DFT results

Formula, Symmetry, Functional, B0 [GPa], experiment
HfInCuS3, Cmcm, DFT (r2SCAN), 43, -
Sn2NiCo, P2/m, DFT (r2SCAN), 117, -
RuGe2, C2/m, DFT (r2SCAN), 150, -
SnIr3La6, P2_1/m, DFT (r2SCAN), 58, -
IrSnO4, Cmmm, DFT (r2SCAN), 235, -
stannite SnCdCu2Se4, -, DFT (r2SCAN), 60, -
Sc2Pt2Al3Si, Cm, DFT (r2SCAN), 134, -
Sr4P2Te, Fd-3m, r2SCAN+rVV10, 33, -
Al4PtPd3Sr2, P-4m2, DFT (r2SCAN), 89, -
WC-type NbN, P-6m2, DFT (r2SCAN), 332, "NbN (hexagonal epsilon-NbN, P63/mmc): bulk modulus = 360 GPa (powder, synchrotron XRD in diamond-anvil cell)"
Cu3In3SiSe8, P-4, r2SCAN+rVV10, 54, -
Hf2Rh6C, Fm-3m, DFT (r2SCAN), 249, -